[PBE] 21R-SiC (R3m): lattice constant a = 3.095 Å, lattice constant c = 53.14 Å; vs experimental value: a = 3.073, c = 52.78 Å (21R (ccchcch stacking), hexagonal axes)
[PBE] Zr (No. 225): lattice constant a = 4.529 Å, density = 6.522 g/cm³, mean distance to the nearest neighbour = 3.203 Å, shortest distance between two atoms = 3.203 Å; vs experimental value: Zr (P63/mmc): density 6.51 g/cm³
[PBE] Cu: lattice constant a = 3.634 Å, density = 8.792 g/cm³, mean distance to the nearest neighbour = 2.570 Å, shortest distance between two atoms = 2.570 Å; vs experimental value: a = 3.61 Å (fcc, 298 K), density 8940 kg/m³, or 8.94 g/cm³ (annealed)
[PBEsol] ZnCd₂Mg₃Se₆ (No. 8), P-for-Se substitution (site 5 of 6), 16.7% P substitution: lattice constant a = 15.39 Å, lattice constant b = 4.122 Å, lattice constant c = 10.13 Å, mean distance from the doped site to its 4 nearest neighbours = 2.509 Å, change in volume per atom = -1.356 %
[PBEsol] Al₂CuAu (No. 11), Cd-for-Au substitution, substitution level 1/8: lattice constant a = 6.256 Å, lattice constant b = 3.119 Å, lattice constant c = 6.352 Å, mean distance from the doped site to its 11 nearest neighbours = 2.832 Å, change in volume per atom = 0.626 %
[r²SCAN] B11 AgTi (No. 129): lattice constant a = 2.900 Å, lattice constant c = 8.150 Å; vs experimental value: a = 2.903 Å
[PBEsol] Ga3As2Sb (Imm2): lattice constant a = 4.113 Å, lattice constant b = 12.33 Å, lattice constant c = 5.806 Å, density = 5.425 g/cm³, mean distance to the nearest neighbour = 2.480 Å, shortest distance between two atoms = 2.455 Å
[PBE] Ba2HfS4 (I4/mmm), La substituting for Ba, 25% La: lattice constant a = 4.985 Å, lattice constant c = 15.30 Å, mean distance from the doped site to its 9 nearest neighbours = 3.223 Å, change in volume per atom = -2.767 %
[rev-vdW-DF2] WMoS₄ (No. 187), Nb-for-W substitution, +1.6% biaxial strain in the (0001) plane, 1/4 doping: lattice constant a = 3.219 Å, lattice constant c = 12.16 Å, mean distance from the doped site to its 6 nearest neighbours = 2.451 Å, change in volume per atom = -1.028 %
[PBEsol] Ti₂LaKO₆ (No. 25), N-for-O substitution (site 4 of 4), substitution level 1/24: lattice constant a = 3.873 Å, lattice constant b = 7.821 Å, lattice constant c = 3.913 Å, mean distance from the doped site to its 2 nearest neighbours = 2.005 Å, change in volume per atom = 0.596 %
[PBE] Ti₂PbSrO₆ (No. 25), N-for-O substitution (site 4 of 4), 8.33% N substitution: lattice constant a = 3.789 Å, lattice constant b = 7.668 Å, lattice constant c = 4.836 Å, mean distance from the doped site to its 2 nearest neighbours = 1.974 Å, change in volume per atom = 1.110 %
[PBE+D3(BJ)] Hf₃S₅Se (No. 156): lattice constant a = 3.623 Å, lattice constant c = 17.42 Å